Calculated properties

With r²SCAN+U, we obtain for the lutetium manganese oxide Lu$_{2}$Mn$_{6}$O$_{9}$ (space group Cmc2$_{1}$) a density of 6.93 g/cm³.
With r2SCAN, we obtain for the barium vanadium sulfide BaVS$_{3}$ (space group P2$_{1}$/c) an energy of formation of -1.56 eV/atom.
Calculations on Na3GaP2 (space group Ibam) with HSE06 yield a calculated band gap of 1.85 eV.
Calculations on the thallium calcium bromide TlCaBr$_{3}$ (space group Pnma) with r2SCAN yield an electronic permittivity by r2SCAN of 3.69.
Calculations on Ho5O5Br3Cl2 (space group C2/m) with r²SCAN+rVV10 yield an energy of formation of -3.40 eV/atom.
With PBE, we obtain for Si$_{4}$B$_{2}$O$_{11}$ (space group P$\bar{4}$m2) a volume of 23.9 Å³/atom.
Calculations on CdC$_{2}$O$_{4}$ (space group P2$_{1}$/c) with HSE06 yield a calculated least direct gap of 5.26 eV, a density of 3.88 g/cm³ and an energy above competing phases of 84 meV/atom.
Calculations on intermetallic NiPd (space group R$\bar{3}$m) with r2SCAN yield a largest atomic moment of 1.04 μB, a magnetisation of 0.52 T and a size of the spin polarisation at Fermi level of 45 %.
With r²SCAN0, we obtain for monoclinic Li2ZrO3 (space group C2/c) a net moment of 0.00 μB/atom.
With r²SCAN+rVV10, we obtain for PtSbI (space group F-43m) a density of 7.94 g/cm³, an energy above competing phases of 35 meV/atom and a cohesive energy of 3.80 eV/atom.
Calculations on intermetallic BaCu$_{4}$Sn$_{2}$ (space group R$\bar{3}$m) with r2SCAN yield a volume of 20.7 Å³/atom.
With r²SCAN+U+rVV10, we obtain for ZnMnF5 (space group C2/c) a net moment of 0.00 μB/atom.
Calculations on the manganese sulfide MnS (space group I4/mmm) with r2SCAN yield an energy of formation of -1.00 eV/atom. Experimentally, MnS (green, I, Fm-3m) has a formation enthalpy of -48.8 kcal/mol.
Calculations on the lithium chromium oxide Li$_{2}$Cr$_{2}$O$_{7}$ (space group P$\bar{3}$1m) with r2SCAN yield a volume of 13.6 Å³/atom.
Calculations on Co4Mn11O24 (space group Cm) (transition: Curie) with r²SCAN+U fit to orders yield a mean-field Curie temperature by the fit to orders of 306 K, a Curie-Weiss temperature by the fit to orders of 12 K, a magnon bandwidth by the fit to orders of 94 meV and a spin-wave stiffness by the fit to orders of 142 meV Å².
Calculations on intermetallic EuMg$_{2}$Pd (space group Cmcm) with PBE yield a density of 5.31 g/cm³, an energy above competing phases of -19 meV/atom, a cohesive energy of 2.66 eV/atom and a states at Fermi level of 0.74 per eV per atom.
With r2SCAN, we obtain for KCd2IO6 (space group R3) an energy to give off O2 of 0.69 eV per molecule and a mass that the first step gives off as O2 of 3.3 %.
Calculations on the barium gold selenide BaAu$_{2}$Se$_{2}$ (space group P4$_{1}$2$_{1}$2) with r2SCAN yield a volume of 29.8 Å³/atom.
Calculations on half-Heusler MgLiAs with HSEsol yield a volume of 19.2 Å³/atom.
Calculations on Hf2Os3Sb2 (space group R3m) with PBE yield a calculated band gap of 0.00 eV.
With r2SCAN, we obtain for the iron cobalt phosphide Fe$_{2}$CoP (space group I$\bar{4}$) an energy of formation of -0.28 eV/atom.
With r²SCAN+U+rVV10, we obtain for FeCsGeO$_{4}$ (space group P6$_{3}$) a largest atomic moment of 3.79 μB, a magnetisation of 0.00 T and a lead of parallel spins over the best other order of -14 meV per magnetic atom.
With DD-r²SCANH, we obtain for the calcium chloride CaCl$_{2}$ (space group Fm$\bar{3}$m) an excess of the least direct gap over the band gap by DD-r2SCANH of 0.00 eV.
With r²SCAN+rVV10, we obtain for RbB$_{3}$O$_{5}$ (space group P2$_{1}$2$_{1}$2$_{1}$) (spin-paired calculation) a volume of 12.0 Å³/atom. In experiments on RbB3O5 (P212121), the volume is 12.75 Å³/atom (diffraction).